compound	space group	method	remark	result	measured
Zn2Se7	C2, #5	r2SCAN+rVV10	-	average volume per atom 24.9 Å^3/atom	-
BaO	P6_3/mmc, #194	r2SCAN meta-GGA	-	average volume per atom 21.1 Å^3/atom	-
ZnTe	F-43m	DD-RSH-CAM with spin-orbit coupling	-	computed DD-RSH-CAM direct–fundamental gap difference Eg,dir − Eg 0.00 eV	-
ErMgTl	P-62m	r2SCAN meta-GGA	4f moments left out	net spin moment 0.00 μB per atom	-
Pb2PoSe	R-3m	r2SCAN meta-GGA	-	average volume per atom 33.1 Å^3/atom	-
Lu4Ni2C4N	Pmm2, #25	r2SCAN+rVV10	-	flat-surface solar absorptance 55 %; negative of the ratio of the real to the imaginary part of the permittivity at 633 nm 0.00; reflectivity at 633 nm 47 %; visible light transmittance of a film 10 nm thick 35 %; reflectivity difference ΔR between polarisations at λ = 633 nm 21 points	-
Rb2Pd3S4	Fmmm, #69	r2SCAN+rVV10 with independent particles and HSE06's gap, at long wavelengths	-	zero-frequency birefringence at the independent-particle level 0.026; static refractive index in the independent-particle approximation 2.54	-
BaMg2Bi2	P-3m1, #164	r2SCAN+rVV10	-	computed smallest valence-to-conduction band separation at the same k-point 1.10 eV; bandgap calculated with spin–orbit coupling (SOC) 0.46 eV	-
Ac3Pt5	P-62m	anisotropic Eliashberg theory in PBEsol	-	Tc obtained by solving the anisotropic Eliashberg equations 0.0 K	-
MoO3	I4mm	r2SCAN meta-GGA	-	r2SCAN electronic dielectric constant 5.68	MoO3 (Pnma): electronic permittivity 5.31
PaUCo2	P2_13, #198	r2SCAN meta-GGA	-	average volume per atom 16.0 Å^3/atom	-
GdF3	Pmmn, #59	r2SCAN meta-GGA	the magnetic order is undecided	net spin moment 1.75 μB per atom	GdF3 (Pnma): saturation moment per atom 1.75 μB (powder, 2 K, VSM magnetometry)
In2O2(CO3)	P1	a calculation of effective masses (r2SCAN on HSE06's structure, without spin-orbit coupling)	-	mh* along the lightest direction 2.19 m₀; hole effective mass in the heaviest direction 8.10 m₀; energy separation to the next band at the valence band maximum 0.56 eV; smallest r2SCAN-calculated vertical energy difference between the electron band and the next band near the CB edge 3.13 eV; minimum energy spacing between the highest and second-highest valence bands near the band edge 0.09 eV; energy separation between the CBM and the opposite-spin conduction band edge 0.00 eV	-
LiBH4	Pnma, #62	r2SCAN meta-GGA	-	net spin moment 0.00 μB per atom	-
rock-salt YSe	Fm-3m, #225	r2SCAN meta-GGA	-	bulk resistivity at room temperature 38.6 uOhm cm	-
RbLi3Cl4	Pmmm, #47	r2SCAN+rVV10	-	calculated density 2.45 g/cc; E_compound − E_competing phases 45 meV per atom; E_coh 3.49 eV per atom	-